Calculated properties

delafossite AgInO2; DFT-PBE (remark: doubtful: the gap is so narrow that the bands may be inverted); electron band mass: 0.27 m₀
rock-salt SrS in No. 225, +1% strain along [001], no Poisson relaxation; PW91 (remark: doubtful); electron band mass: 0.41 m₀
marcasite-type RuP2 in Pnnm; DFT (LDA); electron band mass: 0.66 m₀
zinc-blende CdTe in No. 216; DFT-PBEsol; electron band mass: 0.05 m₀ [expt.: electron mass = 0.096 m_e]
YAlN2 in No. 156, (0001) in-plane biaxial strain of -2%; rSCAN; electron band mass: 0.28 m₀
ordered Ge0.25Si0.75 in No. 156, -1.5% strain along [0001], no Poisson relaxation; GFN1-xTB (tight binding); electron band mass: 0.30 m₀
ordered In0.5Al0.5N in No. 160, (0001) in-plane biaxial strain of +1.6%, no out-of-plane cell relaxation; DFT-PBEsol; electron band mass: 0.12 m₀
BaCO3 in No. 160, +4.5% strain along [0001], no Poisson relaxation; DFT-PBEsol; electron band mass: 0.82 m₀
fluorite CaF2, (001) in-plane biaxial strain of -1%; DFT-PBE; electron band mass: 0.56 m₀
Ba2AsCl in No. 166, constrained to the Ba2PCl lattice; DFT-PBEsol; electron band mass: 0.41 m₀
zinc-blende AlAs in F-43m, +1% uniaxial strain along [001]; PBE+D3(BJ); electron band mass: 0.31 m₀ [expt.: unstrained AlAs (zinc blende, F-43m): electron mass = 0.71 m_e (density-of-states)]
GaAlN2 in P3m1, -1% biaxial strain in the (11-20) plane; PBE+D3; electron band mass: 0.24 m₀
elpasolite Cs2AgSbCl6, under 4 GPa pressure; DFT-PBEsol; electron band mass: 0.35 m₀
NaCl-type KH; DFT-PBE; electron band mass: 0.52 m₀
Li2ZrN2 in No. 164, (0001) in-plane biaxial strain of -1.6%; DFT-PBE; electron band mass: 0.65 m₀
CsAu3Te2 in No. 164, constrained to the CsAu3Se2 lattice; DFT-PBEsol; electron band mass: 0.23 m₀
B2NP in No. 115; GFN1-xTB (tight binding) (remark: doubtful); electron band mass: 0.62 m₀
cristobalite-type BPO4 in No. 82, (001) in-plane biaxial strain of +1.5%; DFT-r2SCAN; electron band mass: 0.56 m₀
YScGaN3 in No. 156, (0001) in-plane biaxial strain of -0.75%; DFT-PBEsol; electron band mass: 0.35 m₀
ordered Mg0.5Zn0.5Se in No. 156; DFT (LDA); electron band mass: 0.13 m₀
hexagonal La2O3; LAK; electron band mass: 1.31 m₀
niningerite (MgS), (001) in-plane biaxial strain of +1%; RPBE; electron band mass: 0.36 m₀
BeZnS2 in No. 156, +3% uniaxial strain parallel to [0001]; DFT-PBEsol (remark: doubtful); electron band mass: 0.49 m₀
t-ZrO2, +1% uniaxial strain parallel to [110]; DFT-PBE; electron band mass: 0.80 m₀
rock-salt BaTe in No. 225, +0.75% uniaxial strain parallel to [110]; DFT-PBEsol (remark: doubtful); electron band mass: 0.35 m₀
AlBN2 in No. 156, -1.5% uniaxial strain parallel to [1-100]; DFT-PBEsol; electron band mass: 0.49 m₀
rock-salt LiCl in No. 225; TASK; electron band mass: 0.46 m₀
cubic perovskite CsCdBr3 in No. 221; SCAN; electron band mass: 0.19 m₀
LiSbTe2 in No. 166; DFT-PBE; electron band mass: 0.15 m₀
AlBAs2 in No. 115, (001) in-plane biaxial strain of +2%, no out-of-plane cell relaxation; DFT-PBEsol (remark: doubtful); electron band mass: 0.21 m₀
BaCu2Se2 in No. 139, (001) in-plane biaxial strain of -1%; DFT-PBE; electron band mass: 0.20 m₀
HfSiC2 in No. 160, +2% strain along [0001], no Poisson relaxation; DFT-r2SCAN (remark: doubtful); electron band mass: 0.63 m₀